First-principles data

Formula	Space group	System	measured	Theory	Atomic volume [Å^3/atom]
Sc<sub>2</sub>RuAg	Fm-3m, #225	-	-	r2SCAN+rVV10	17.6
Rh<sub>6</sub>TlSb<sub>4</sub>	P-6m2, #187	-	-	r2SCAN	18.3
Cu3SbS4	P-43m	-	Cu3SbS4 (I-42m): volume 19.49 Å³/atom (diffraction)	r2SCAN	19.4
ZnIn<sub>2</sub>SnO<sub>6</sub>	R3, #146	-	-	r2SCAN+rVV10	11.9
Cd2SbBr	I-42d	-	-	r2SCAN+rVV10	34.2
Fe7PtN2	P4/mmm	-	-	r2SCAN	11.1
LuAg<sub>2</sub>	I4/mmm, #139	-	-	r2SCAN	20.1
Mg<sub>16</sub>Co<sub>15</sub>SnGe<sub>16</sub>	I-42m, #121	-	-	PBEsol	15.4
WP<sub>2</sub>O<sub>7</sub>	Pa-3, #205	-	volume 12.56 Å³/atom (diffraction)	r2SCAN+U	14.2
Pd<sub>2</sub>AuBi	P4/mmm, #123	-	-	r2SCAN+rVV10	18.1
GePN<sub>3</sub>	P2<sub>1</sub>, #4	-	-	r2SCAN	11.9
Ta6CN2	P-31m	-	-	r2SCAN	13.4
CrNi<sub>14</sub>Ga	P4/mmm, #123	-	-	r2SCAN	10.8
SrCu<sub>4</sub>As<sub>2</sub>	R-3m, #166	-	volume 17.08 Å³/atom (diffraction)	PBEsol	16.4
NdBi	Fm-3m, #225	spin polarization neglected	NdBi (Fm-3m): volume 33.14 Å³/atom (diffraction)	r2SCAN	34.4
Ce<sub>2</sub>FeO<sub>5</sub>	Pnma, #62	-	-	r2SCAN	14.3